According to WC, the mercury bismuth fluoride HgBi2F8 in C2/m (remark: doubtful: it relaxed to a cell whose proportions differ from the given one's by over 8%) has a hole effective mass (harmonic mean over directions) of 2.173 m0, a G_VRH of 17.73 GPa, a modulus of elasticity (Hill average) of 49.85 GPa, a polycrystalline transverse sound velocity of 1.490 km s⁻¹ and a θD from the mean sound velocity of 205.8 K.

According to r2SCAN+D4, BaHOI in P6_3mc (at p = 1.5 GPa) has a wavenumber of the lowest-lying optical phonon at the Brillouin zone centre (negative if imaginary) of 20.21 1/cm, an average high-frequency dielectric constant of 3.306, a n_avg (long-wavelength limit, mean over directions) of 1.818 and an extraordinary minus ordinary refractive index of 0.025.

At the r²SCAN level, BaSrAsI in R3m shows a mean atomic volume of 39.1 Å^3/atom.

At the r2SCAN-L level, ordered AlP0.5As0.5 in R-3m (under biaxial strain of +2.4% in the (0001) plane) shows a density of states within about 0.2 eV of the Fermi energy of 0.343 states/eV per atom, an E_strain of 9.935 meV atom⁻¹ and a mean in-plane stress σ∥ (positive = tensile) of 3.890 GPa.

As measured, GaSe (phase not stated) has a formation enthalpy of -35 kcal/mol (298 K, combustion calorimetry). According to LDA, GaSe (gallium(II) selenide) in Fm-3m has a formation energy of -0.42 eV/atom.

At the SevenNet-0 (machine-learned potential) level, the vanadium molybdenum carbide VMoC2 in R3m shows a mean atomic volume of 9.8 Å^3/atom.

According to OFR2, the silver bismuth selenide Ag3BiSe4 in P-43m has a density of states within about 0.2 eV of the Fermi energy of 0.611 states/eV per atom.

According to HSE, LaAuSbH in P3m1 has a highest zone-center phonon frequency of the computed cell of 1354 1/cm.

According to MACE-MPA-0 (machine-learned potential), Ir4P4Te3S in R3 (ε_biax = +3% in the (0001) plane, all other strains zero) has an E_strain of 34.54 meV atom⁻¹ and a mean in-plane stress σ∥ (positive = tensile) of 9.217 GPa.

At the GGA-PBEsol level, Zr2Mo3Al intermetallic in R-3m shows a wavenumber of the lowest-lying optical phonon at the Brillouin zone centre (negative if imaginary) of 151.0 1/cm, an ab-plane electron-phonon resistivity at 300 K of 19.10 μΩ cm, a phonon-induced electrical resistivity in the c direction at 300 K of 35.47 μΩ cm, a λep of 0.474 and an electronic mean free path at T = 300 K of 4.604 nm.

According to r²SCAN, Ag2SrO2 in C2/c (remark: doubtful) has a hole effective mass (harmonic mean over directions) of 0.581 m0 and a highest zone-center phonon frequency of the computed cell of 537.8 1/cm.

According to PET-OMat-S (machine-learned potential), LaCo2GeSi in I4mm has a formation energy of -0.66 eV/atom.

At the AM05 level, the zinc indium bismuth telluride ZnIn3BiTe4 in P1 shows a calculated min. direct gap of 0.561 eV.

According to HSE, ordered Sn0.4Ge0.3Si0.3 in Imm2 (remark: doubtful: it includes the strain energy of another functional's geometry) has a formation energy of 0.11 eV/atom.

According to PET-OMAD-S (machine-learned potential), Ti3BC3 in P4/mmm has an elastic stiffness coefficient c44 of 66.74 GPa, a VRH Poisson's ratio of 0.261, an aggregate compressional wave velocity VP of 8.952 km s⁻¹, a polycrystalline transverse sound velocity of 5.094 km s⁻¹ and a θD from the mean sound velocity of 790.7 K.

Measurements on unstrained WB (I41/amd) find a volume of 10.27 Å³/atom (diffraction). At the r²SCAN level, CrB-type tungsten monoboride (under uniaxial strain of -1.2% in the [010] direction) shows a mean atomic volume of 10.3 Å^3/atom.